First-principles data

compound  space group  case  method  remark  result  measured
vigezzite (CaNb2O6)  -  -  DFT (r2SCAN)  without LO-TO splitting  highest phonon wavenumber at q = 0 (without LO–TO splitting) 874 cm-1  CaNb2O6 (Pbcn): highest zone-centre phonon 904 cm⁻¹ (powder, FT-Raman at room temperature)
trigonal Ta2Si4O13  P321, #150  -  DFT (r2SCAN)  -  K_0 73 GPa  -
InSe  Cc  -  DFT (r2SCAN)  -  crystallographic density D_x 5.18 g/cm^3; formation energy ΔE_cp relative to the most competing phases 124 meV per atom; crystal binding energy relative to isolated atoms 3.02 eV per atom  InSe (phase not stated): density 5.55 g/cm³
tetragonal Si11As4  P-4m2, #115  -  DFT (r2SCAN)  -  cell volume per atom 21.0 Å³/atom  -
orthorhombic Y2S3  Fddd, #70  -  r²SCAN+rVV10  -  K_0 55 GPa  -
delafossite CuFeO2  -  -  r²SCAN+U  -  crystallographic density D_x 5.48 g/cm^3; formation energy ΔE_cp relative to the most competing phases 7 meV per atom  density 5.41 g/cm³ (delafossite)
cubic NaBiSe2  Fd-3m, #227  temperature: 600, bands: hse06, carriers: electrons, doping: 19  AMSET without the carriers' screening of phonons (r²SCAN's bands fitted to HSE06's, with spin-orbit coupling)  -  μ_n at 600 K from AMSET 8 cm²/Vs; AMSET-calculated n-type mobility at 600 K along the axis with the second-highest mobility 8 cm²/Vs; relative contribution of polar optical phonons to electron scattering in the pure crystal at 600 K 95 %; 1/τ_POP (electrons, pure crystal, 600 K) 288.4 per ps; μ_n from AMSET at 600 K and 10¹⁹ electrons/cm³ 7 cm²/Vs; electrical conductivity at an electron concentration of 10¹⁹ cm⁻³ and 600 K (AMSET) 12 S/cm  -
rhombohedral BeAlAsSe  R3m, #160  -  hybrid DFT (HSE06)  -  calculated E_g^dir 3.16 eV; calculated electronic band gap E_g with SOC included 2.11 eV  -
rhombohedral Cd4ZnO5(11-20) surface  R3m, #160  -  DFT (r2SCAN)  -  surface energy σ 0.80 J/m2  -
monoclinic SbAs3O6  P2_1, #4  -  hybrid DFT (HSE06)  -  cell volume per atom 19.1 Å³/atom  -
monoclinic Rb6PdGe4Cl24  C2/m, #12  -  hybrid DFT (HSE06)  -  calculated E_g^dir 3.00 eV; calculated electronic band gap E_g with SOC included 2.87 eV  -
trigonal LiGaGe2Si5As2  P3m1, #156  -  r²SCAN+rVV10  -  total magnetic moment per atom 0.00 μB per atom  -
orthorhombic SrAl3(151) surface  Cmcm, #63  -  DFT (r2SCAN)  -  surface energy σ 0.91 J/m2  -
monoclinic As4S4  C2/c, #15  temperature: 600, bands: hse06, doping: 21  r²SCAN's bands fitted to HSE06's (with spin-orbit coupling)  -  signed HSE06+SOC energy gap of the underlying bands (negative = overlap) 2.37 eV  -
hexagonal Y2Re3Ru(10-10) surface  P6_3/mmc, #194  -  DFT (r2SCAN)  -  surface energy σ 2.07 J/m2  -
InAl4As5  P21  (101) surface  r²SCAN+rVV10  -  surface energy σ 0.98 J/m2  -
tetragonal Ca2MgGe2  P4/mbm, #127  -  DFT (r2SCAN)  -  total magnetic moment per atom 0.08 μB per atom  -
monoclinic Ba2TiO4  P2_1/c, #14  temperature: 300  hybrid DFT (HSE06)  -  κ_L along c at room temperature (HSE06, phonon BTE) 0.95 W/m·K  -
tetragonal Pd2AgHg  I4/mmm, #139  -  DFT (r2SCAN)  -  crystallographic density D_x 12.92 g/cm^3; formation energy ΔE_cp relative to the most competing phases -16 meV per atom; crystal binding energy relative to isolated atoms 3.07 eV per atom; D(E_F) 0.23 per eV per atom  -
trigonal Sr4Re6O19  P-3m1, #164  -  r²SCAN, Reuss's bound at 300 K  -  B_R (300 K, r2SCAN) 147.6 GPa  -
hexagonal KGeAs  P6_3mc, #186  wavelength: 630, thickness: 600, diameter: 10, bias: 0.5, gap: HSE06, bands: semilocal  AMSET (on r²SCAN's bands)  -  photodiode electron mobility μ_n 918.4 cm²/Vs; hole mobility in the photodiode 139.0 cm²/Vs  -
monoclinic Se8S  C2, #5  -  derived from AMSET without the carriers' screening of phonons (r²SCAN's bands fitted to HSE06's, with spin-orbit coupling), and from the phonons' Boltzmann equation (r²SCAN+rVV10)  -  n-type zT_max at 600 K with κ_lat extrapolated from 300 K 0.38  -
orthorhombic Hf3ZnN  Cmcm, #63  -  DFT (r2SCAN)  -  cell volume per atom 16.3 Å³/atom  -
orthorhombic Tm2CrSbO7  Imma, #74  -  r²SCAN+U  4f moments left out; the magnetic order is undecided  total magnetic moment per atom 0.27 μB per atom  -